Simulation summary

With r2SCAN meta-GGA, we obtain for PbTi2Sc (space group Cmcm, #63) a formation energy per atom of -0.33 eV/atom.
Calculations on wurtzite MgTe with r2SCAN meta-GGA yield an average volume per atom of 33.8 A^3/atom. Experimentally, MgTe (P63mc) has a volume of 32.42 Å³/atom (diffraction).
Calculations on Co8TaTi3 (space group R3m, #160) with r2SCAN+DMFT at 600 K with a fixed double counting yield a relative change in resistivity for a tenfold reduction in the assumed scattering rate of 78 %.
With r2SCAN meta-GGA, we obtain for Sc5Se5S (space group C2/m, #12) a magnetic moment per atom of 0.00 μB per atom.